1. lanthanum copper oxyselenide (space group P4/nmm), -2.4% (001) biaxial strain: GW (G0W0@PBE) calculated smallest direct gap 2.599 eV [observed: unstrained LaCuOSe (P4/nmm): band gap = 2.8 eV (powder, diffuse reflectance absorption edge)]
2. SrCaHf$_{2}$O$_{6}$ (space group P4/mmm), in the SrPbHf$_{2}$O$_{6}$ lattice: PBEsol calculated smallest direct gap 3.911 eV
3. cubic potassium metaniobate, +1% (001) biaxial strain: PBEsol calculated smallest direct gap 2.115 eV
4. Pb6SSe3Te2 (space group Pm): PBEsol calculated smallest direct gap 0.323 eV
5. Mg$_{4}$TiSnO$_{8}$ (space group F$\bar{4}$3m), strained +1.5% in shear between [110] and [001]: PBEsol calculated smallest direct gap 2.907 eV
6. gallium monotelluride, 2D slab: HSEsol calculated smallest direct gap 2.700 eV
7. Mg$_{4}$Cd$_{3}$O$_{7}$ (space group R$\bar{3}$m): PBEsol calculated smallest direct gap 0.761 eV
8. 27R-SiC (space group R3m), +3% biaxial strain in the (0001) plane, other dimensions held: r²SCAN calculated smallest direct gap 3.525 eV [observed: unstrained SiC (3C, F-43m): smallest direct gap = 6.0 eV (298 K)]
9. GeSi2O6 (space group C222), +1% biaxial strain in the (100) plane: HSE06@PBE calculated smallest direct gap 6.292 eV
10. RbO$_{3}$Br (space group R3m): PBE calculated smallest direct gap 4.014 eV
11. willemite-II trisilicon tetranitride, external pressure of 1.5 GPa: PW91 calculated smallest direct gap 4.170 eV [observed: Si3N4 (Fd-3m) at ambient pressure: band gap = 4.85 eV (powder, soft X-ray emission and absorption)]
12. Sr2TiSnO6 (space group Fm-3m): PBE calculated smallest direct gap 3.064 eV
13. SnSi$_{5}$Ge$_{6}$ (space group Cm), +2.4% [100] uniaxial strain, lateral dimensions fixed: HSE06@PBE calculated smallest direct gap 0.832 eV
14. GeBi$_{3}$SbS$_{7}$ (space group P3m1): LDA calculated smallest direct gap 0.512 eV
15. InGa$_{6}$YN$_{8}$ (space group P$\bar{4}$2m): PBE calculated smallest direct gap 1.256 eV
16. SnWO$_{5}$ (space group Amm2), -1% (010) biaxial strain: HSE03 calculated smallest direct gap 1.518 eV